DFT results

Within GFN1-xTB (tight binding), HfSi4C5 in P3m1 (on the lattice of GeSi4C5) is found to have a calculated energy band gap of 1.36 eV.
Within GLLB-SC, monoclinic Ta3VO10 in No. 6 (ε = +2% along [100], all other strain components zero) is found to have a calculated energy band gap of 2.89 eV.
tetragonal Mg2PdZn in No. 123 (ε = +1% along [001], all other strain components zero) was studied in revPBE, where its density of states within about 0.2 eV of the Fermi energy equals 0.316 states/eV per atom, its strain energy per atom equals 0.484 meV per atom and its axial stress under uniaxial loading (tensile positive) equals 0.864 GPa.
Within PBEsol0, Zn5S2Se2Te in I-4m2 (+2% uniaxial strain along [001]) is found to have a calculated energy band gap of 2.62 eV.
orthorhombic TiVO4 in No. 30 (-3% axial strain in the [001] direction) was studied in DFT (LDA), where its magnetic moment equals 0.17 μ_B/atom.
Within HSE06@PBE, rhombohedral GaInO3 in No. 161 (biaxially strained by +3% in the (0001) plane) is found to have a calculated energy band gap of 2.50 eV. Experimentally, unstrained GaInO3 (β-Ga2O3 type, C2/m) has a band gap of 3.3 eV (approximate).
Within WC, rhombohedral CoPtCu4 in No. 166 is found to have a density of states within about 0.2 eV of the Fermi energy of 1.152 states/eV per atom, a spin polarization near EF of -61.02 % and a maximum spin magnetic moment on a single atom of 1.587 μB.
orthorhombic TaWO4 in No. 65 (biaxially strained by +2% in the (001) plane) was studied in DFT (PBE), where its longest Ta–X distance (X = first-shell neighbor) equals 2.093 Å and its out-of-plane strain normal to (001) equals -1.313 %.
Within DFT (PBE), monoclinic ordered NbAs0.5P0.5 in No. 8 (-4.5% axial strain in the [100] direction) is found to have a calculated energy band gap of 0.00 eV.
SrAu5 in P6/mmm was studied in MACE-MPA-0 (machine-learned potential) (remark: without LO-TO splitting), where its highest optical phonon frequency at Γ equals 154 cm⁻¹.
Within r2SCAN+D3(BJ), cubic CsCdCl3 in Pm-3m (+1.5% biaxial strain in the (001) plane) is found to have an atomic volume of 29.2 Å³/atom. Experimentally, unstrained CsCdCl3 (Pm-3m) has a volume of 28.12 Å³/atom (diffraction).
monoclinic GaIn2BP4 in No. 8 (under an applied pressure of 4 GPa) was studied in DFT (PBEsol), where its atomic volume equals 19.5 Å³/atom.
Ge3C in Cm was studied in GFN1-xTB (tight binding) (remark: without LO-TO splitting), where its highest optical phonon frequency at Γ equals 506 cm⁻¹.
Within DFT (r2SCAN), monoclinic Ge2Bi2Te5 in No. 8 is found to have a calculated energy band gap of 0.26 eV.
Within DFT (PBE), Cu3Au-type Ni3Mn is found to have a density of states within about 0.2 eV of the Fermi energy of 1.015 states/eV per atom, a mean Fermi speed of 2.384 10⁵ m/s, a spin polarization near EF of 5.65 % and a maximum spin magnetic moment on a single atom of 3.148 μB. Measurements on it find an ordered moment of 3.2 μB (for Mn, ordered alloy).
Within PET-OMat-S (machine-learned potential), orthorhombic TaVSi4 in No. 21 (remark: without LO-TO splitting) is found to have a highest optical phonon frequency at Γ of 435 cm⁻¹.
TiNbO4 in I-4m2 (+2.4% biaxial strain in the (001) plane) was studied in RPBE, where its density of states within about 0.2 eV of the Fermi energy equals 0.552 states/eV per atom, its spin polarization near EF equals 69.40 % and its maximum spin magnetic moment on a single atom equals 0.457 μB.
GeSnO4 in Cmmm (+3% uniaxial strain along [010], other dimensions held) was studied in DFT (LDA), where its calculated energy band gap equals 0.70 eV.
orthorhombic tridymite (SiO2) in C2221 (-3% uniaxial strain along [010]) was studied in rigid-ion Morse (force field) (remark: doubtful: it relaxed to a cell whose proportions differ from the given one's by over 8%), where its atomic volume equals 14.7 Å³/atom. Experimentally, unstrained SiO2 (C2221) has a volume of 15.08 Å³/atom (diffraction).
Within DFT (PBEsol), monoclinic Sc2GeHfO7 in No. 8 is found to have an average electron effective mass of 1.51 m_0.
Within SevenNet-l3i5 (machine-learned potential), tetragonal Hf2N in No. 136 (biaxially strained by +3.6% in the (001) plane) is found to have a lowest zone-center optical phonon frequency (negative if imaginary) of 26.38 cm⁻¹.
monoclinic CoNiAl2 in No. 4 was studied in DFT (r2SCAN), where its density of states within about 0.2 eV of the Fermi energy equals 0.734 states/eV per atom.
monoclinic Ga5AlN6 in No. 8 (+3% biaxial strain in (001), no Poisson relaxation) was studied in DFT (PBE), where its mean distance to the closest neighbouring atom equals 1.979 Å, its shortest bond length from Al to its first coordination sphere equals 1.925 Å and its longest Al–X distance (X = first-shell neighbor) equals 1.968 Å.
monoclinic In2GaP2As in No. 8 was studied in PBE+D3(BJ) (remark: doubtful: it includes the strain energy of another functional's geometry), where its formation energy per atom equals -0.21 eV/atom.
Within HSE06@PBE, an atomically thin sheet of Al3P2N is found to have an ionization potential (IP) of 5.23 eV.
Within SevenNet-l3i5+D3(BJ) (machine-learned potential), α-quartz GeO2 in No. 154 is found to have a formation energy per atom of -1.65 eV/atom. As measured, it has a formation enthalpy of -131.7 kcal/mol, or -1.904 eV/atom (quartz type).
Within DFT (r2SCAN), tetragonal Tl2SbBi in No. 123 (-1% axial strain in the [001] direction) is found to have a density of states within about 0.2 eV of the Fermi energy of 0.458 states/eV per atom and a mean Fermi speed of 6.759 10⁵ m/s.
Hf3ZrO8 in P-4m2 (-1.5% biaxial strain in the (100) plane, other dimensions held) was studied in PET-MAD-S 1.6 (machine-learned potential), where its strain energy per atom equals 6.568 meV per atom and its average in-plane stress (tensile positive) equals -6.665 GPa.
cubic ordered AlAs0.25P0.75 in No. 215 was studied in DFT (PBE), where its formation energy per atom equals -0.59 eV/atom.
Within rev-vdW-DF2, AlB3N2P2 in P-6m2 (on the lattice of GaB3N2P2) is found to have a mean distance to the closest neighbouring atom of 1.779 Å and an average Al-site bond length (3 nearest neighbors) of 1.779 Å.
tetragonal ZrTi2N3 in No. 139 (biaxially strained by -2% in the (001) plane) was studied in PET-MAD-S 1.6 (machine-learned potential), where its atomic volume equals 10.2 Å³/atom.
Within PET-OMAD-S (machine-learned potential), orthorhombic ordered PtGe0.25Si0.75 in No. 26 (+2% axial strain in the [010] direction) is found to have an atomic volume of 15.3 Å³/atom.